PBEsol, from the optical spectrum run on Th2O2Te3 (P4mm, #99), wavelength: 633, thickness: 10 finished: Drude plasma frequency = 4.74 eV
DFT-r2SCAN run on AgI2Br2 (R-3m, #166) finished: planar-surface αs = 66 %, negative of the ratio of the real to the imaginary part of the permittivity at 633 nm = 0.00, optical reflectance for 633 nm light = 24 %, T_vis (daylight, 10 nm thick film) = 32 %
Boltzmann equation in r²SCAN+rVV10 run on SrCa2I6 (C2/m), temperature: 300 finished: mean phonon thermal conductivity κph at 300 K calculated using r2SCAN with van der Waals corrections = 0.54 W/(m·K), smallest eigenvalue of the κL tensor at 300 K (r2SCAN-BTE) = 0.40 W/(m·K), max/min LTC anisotropy at 300 K (DFT-r2SCAN + BTE) = 1.63, mean relative phonon linewidth at 300 K (BTE, r2SCAN) = 4.0 %, relative coherence contribution to the lattice thermal conductivity at 300 K (BTE, r2SCAN) = 19 %
DFT-r2SCAN run on MgAl2Ge3 (P2/m) finished: mass density = 4.61 g cm⁻³, E_hull (compound itself excluded from the hull) = 295 meV per atom, cohesive energy = 3.24 eV atom⁻¹, total DOS at the Fermi energy = 0.37 per eV per atom
DFT-r2SCAN run on LaPSe (P21/m) finished: DOS effective mass of electrons mde = 0.51 mₑ, minimum directional electron effective mass = 0.32 mₑ, largest principal value of the conduction-band effective mass tensor = 0.66 mₑ, energy separation to the next conduction band at the CBM = 0.68 eV, hole density-of-states effective mass = 3.11 mₑ, mh* along the lightest direction = 1.67 mₑ
PBEsol, from the optical spectrum run on ordered CaMg0.5Cd1.5 (P63/mmc, #194), wavelength: 300, thickness: 10 finished: Drude plasma frequency = 4.65 eV
DFT-r2SCAN run on Ca2SiO4 (P212121, #19), non-spin-polarized finished: formation energy per atom = -3.29 eV atom⁻¹; vs observed: Ca2SiO4 (β, P21/c): formation enthalpy = -2308.5 kJ/mol (298 K)
optB86b-vdW run on Sr2LaP2 (P-3m1, #164) finished: volume = 35.0 Å³ per atom
G0W0 from r²SCAN run on Cs2Nb3TcO12 (R3m, #160) finished: calculated smallest vertical QP gap minus fundamental QP gap (G₀W₀ without e–h interaction) = 0.00 eV
DFT-r2SCAN run on LaLuSe3 (Pnma, #62) finished: magnetic moment = 0.00 μB per atom
DFT-r2SCAN run on CaYIr4 (F-43m) finished: volume = 17.8 Å³ per atom
r²SCAN+rVV10 run on AgHgAuS2 (P-1, #2) finished: volume = 22.7 Å³ per atom
r²SCAN+rVV10 run on CdZrO3 (Pnma, #62) finished: min. optical phonon freq. = -23 cm^-1, wavenumber of the highest vibrational mode at the Brillouin zone center with TO–LO splitting = 759 cm^-1
r²SCAN+rVV10 run on WC-type ZrS finished: volume = 17.8 Å³ per atom; vs observed: ZrS (P4/nmm): volume = 19.88 Å³/atom (diffraction)
DFT-r2SCAN run on BaRu2Sb2 (I4/mmm) finished: magnetic moment = 0.00 μB per atom
DFT-r2SCAN run on LiInI (P-1, #2) finished: volume = 29.9 Å³ per atom
r²SCAN+rVV10 run on LiBiCl4 (P-1, #2) finished: mass density = 4.08 g cm⁻³, E_hull (compound itself excluded from the hull) = 8 meV per atom, cohesive energy = 3.08 eV atom⁻¹
r²SCAN+rVV10 run on AgBrCl4 (I4/mcm) finished: calculated minimum vertical gap between the valence and conduction bands = 1.27 eV
r²SCAN+rVV10 run on PdHfSe2S2 (P-3m1) finished: volume = 22.3 Å³ per atom
DFT-r2SCAN run on BaCu2Sb2 (P4/nmm, #129) finished: hyperbolic window width ΔE = 0.23 eV, chroma in the L*a*b* color space = 10, L* = 69, a* = -3, CIELAB b* = -9, lowest of the three principal plasma energies = 2.37 eV
DFT-PBEsol run on C49 TiSi2 finished: phonon-limited resistivity along the most conductive direction at 300 K = 12.17 uOhm cm, ratio of the largest to the smallest principal resistivity = 2.75, phonon-limited electrical resistivity at 77 K from the Ziman formula = 0.94 uOhm cm, relative temperature coefficient of the electron-phonon resistivity, d(ln ρ)/dT, at 300 K = 0.44 % per K, Drude relaxation time at 300 K = 27.1 fs, ħω_p (PBEsol) = 3.41 eV; vs observed: TiSi2 (Fddd): plasma energy = 4.2 eV (Drude fit to optical constants)
DFT-r2SCAN run on NaCuCO3 (P21/m, #11) finished: mass density = 3.55 g cm⁻³, E_hull (compound itself excluded from the hull) = 18 meV per atom, cohesive energy = 4.95 eV atom⁻¹
DFT-HSE06 run on SnSiO4 (I41/amd) finished: calculated energy band gap = 4.25 eV
DFT-HSE06 run on Hg3TiMoO2F8 (P-1, #2) finished: calculated energy band gap = 3.20 eV